| formula | symmetry | system | method | remark | result | observed |
|---|---|---|---|---|---|---|
| trigonal Pt2BiTe3 | P-3m1, no. 164 | - | r2SCAN+D3(BJ)+SOC | - | D(E) averaged from about 0.4 eV below to about 0.4 eV above EF 0.360 states/eV per atom | - |
| orthorhombic Ca2Pt3CuAl4 | C222, no. 21 | Ga incorporated on the Al sublattice (site 1 of 3), 1 in 12 | DFT-PBEsol | - | substitution energy 0.4 eV | - |
| orthorhombic strontium hafnate | Cmcm, no. 63 | Mg incorporated on the Sr sublattice (4-fold site), 1 in 8 | DFT-PBEsol | - | substitution energy 2.0 eV | - |
| tetragonal FePtPdNi5 | P4/mmm, no. 123 | - | BEEF-vdW | - | D(E) averaged from about 0.4 eV below to about 0.4 eV above EF 1.129 states/eV per atom; spin polarization around the Fermi energy -50.80 %; maximum local spin moment 2.881 Bohr magnetons | - |
| hexagonal Ti4GaC3 | P63/mmc, no. 194 | N incorporated on the C sublattice (site 2 of 2), 16.7% N | vdW-DF-cx | - | D(E) averaged from about 0.4 eV below to about 0.4 eV above EF 0.322 states/eV per atom | - |
| TaNb2N3 | P-3m1 | Bi substituting for Nb (site 1 of 2), 1 in 16 | DFT-r2SCAN | - | lattice parameter a 2.981 Å; lattice constant c 16.90 Å; mean distance between the dopant and its 6 nearest neighbours 2.408 Å; relative variation of the volume per atom 1.856 % | - |
| β-Mn-type Mo3Al2C | - | Cr incorporated on the Mo sublattice, 1 in 12 | DFT-PBEsol | - | lattice parameter a 6.798 Å; mean distance between the dopant and its 2 nearest neighbours 2.025 Å; relative variation of the volume per atom -1.026 % | - |
| rhombohedral Ge13Si | R3, no. 146 | - | DFT-HSE06 | - | calculated maximum bandgap in the neighbourhood of the Fermi energy 0.833 eV; calculated ε(lowest unoccupied) − ε(highest occupied) 0.833 eV | - |
| orthorhombic LaFe2C2(010) slab | Fddd, no. 70 | 8.5 Å film | OFR2 | - | D(E) averaged from about 0.2 eV below to about 0.2 eV above EF 0.515 states/eV per atom | - |
| IrCu3 | P4/nmm | - | DFT-PBEsol | - | formation energy per atom 0.0 eV per atom | - |
| α-cobalt | P63/mmc, no. 194 | - | DFT-r2SCAN | - | D(E) averaged from about 0.4 eV below to about 0.4 eV above EF 0.813 states/eV per atom; spin polarization around the Fermi energy -69.76 %; maximum local spin moment 1.768 Bohr magnetons | ordered moment 1.71 μB (powder, for Co) |
| orthorhombic BeHg2S3 | Cmc21, no. 36 | - | optPBE-vdW | - | mean atomic volume 22 Å3/atom | - |
| monoclinic TaMoS3Te | P2/m, no. 10 | W incorporated on the Mo sublattice, 1 in 4 | HSE06+D3(BJ) | - | substitution energy 0.3 eV | - |
| Ga4Al2PAs5 | Pm | neutral Ga vacancy (site 2 of 4), 24-atom cell, from the pure elements | DFT-r2SCAN | doubtful | defect formation enthalpy ΔHf 4.2 eV | - |
| orthorhombic Pd4Au(001) slab | Immm, no. 71 | 6.9 Å film | DFT-r2SCAN | - | calculated E_gap 0.0 eV | - |
| InAl2As3 | Cc | Pb substituting for Al (site 1 of 2), 1 in 12 | PET-OMat-S (machine-learned potential) | - | substitution energy 1.6 eV | - |
| tetragonal TbNi2P2(100) slab | I4/mmm, no. 139 | 3.8 Å film | DFT-HSE06 | - | calculated E_gap 0.0 eV | - |
| tetragonal Rb2PdH2(001) slab | I4/mmm, no. 139 | 19.0 Å film | DFT (LDA) | - | calculated E_gap 1.0 eV | - |
| chalcopyrite silver gallium selenide | I-42d, no. 122 | Lu incorporated on the Ag sublattice, 1 in 8 | DFT-HSE06 | - | calculated maximum bandgap in the neighbourhood of the Fermi energy 1.191 eV; calculated ε(lowest unoccupied) − ε(highest occupied) 0.000 eV | undoped AgGaSe2 (I-42d): band gap 1.83 eV |
| orthorhombic Ba5Pd2Bi | Fmmm, no. 69 | neutral vacancy on the Ba sublattice (14-fold site), 32-atom cell | DFT-r2SCAN | doubtful: the average over energy may be far from the value at the Fermi level itself, and can even change the other way | D(E) averaged from about 0.4 eV below to about 0.4 eV above EF 0.778 states/eV per atom | - |
| alpha-zirconium nitride chloride | - | 2D sheet, 1 layer | GW (G₀W₀@r2SCAN) | - | calculated E_gap 3.4 eV | bulk ZrNCl (R-3m): band gap 2.5 eV |
| Hf4ZrS8Te2 | - | P incorporated on the S sublattice (site 2 of 4) in a sheet, 1 in 24 | DFT-r2SCAN | - | vacuum work function 5.7 eV | - |
| orthorhombic YZn2Ge2(110) slab | Cmcm, no. 63 | 7.8 Å film | DFT-r2SCAN | - | surface energy σ 1.1 J/m² | - |
| monoclinic IrInO4 | P21/c, no. 14 | - | DFT-r2SCAN | - | mean atomic volume 12 Å3/atom | - |
| tetragonal W2IrRh(100) slab | I4/mmm, no. 139 | 7.7 Å film | DFT-r2SCAN | - | mean distance to the closest neighbouring atom 2.645 Å; film thickness measured between the outermost atomic centers 5.758 Å; closest atom–atom distance 2.625 Å | - |
| orthorhombic TeSeO4 | Pmc21, no. 26 | - | r2SCAN+D3(BJ) | - | directionally averaged hole effective mass (harmonic mean) 2.497 m_e; median optical transition energy E_med 6.926 eV | - |
| cubic elpasolite Cs2KInCl6 | - | Pb incorporated on the In sublattice, 1 in 4 | rMS-RPBEl | doubtful: it includes the strain energy of another functional's geometry | substitution energy 1.6 eV | - |
| Cd2Zn3S5 | C2 | (100) surface, 8.8 Å film | DFT-PBEsol | - | surface energy σ 0.9 J/m² | - |
| orthorhombic TiV2Mn | Immm, no. 71 | - | MACE-MPA-0 (machine-learned potential) | - | formation energy per atom -0.2 eV per atom | - |
| orthorhombic SnZnTe2 | Pmmn, no. 59 | - | LDA+SOC | doubtful | D(E) averaged from about 0.4 eV below to about 0.4 eV above EF 0.151 states/eV per atom | - |
| monoclinic Pd5Ag2Bi | C2/m, no. 12 | neutral Bi on the Ag site, 32-atom cell, from the pure elements | optPBE-vdW | doubtful: it includes the strain energy of another functional's geometry | defect formation enthalpy ΔHf 0.0 eV | - |
| orthorhombic Pb2Cd6Se4Te3S | Fmm2, no. 42 | - | DFT-HSE06 | - | mean atomic volume 33 Å3/atom | - |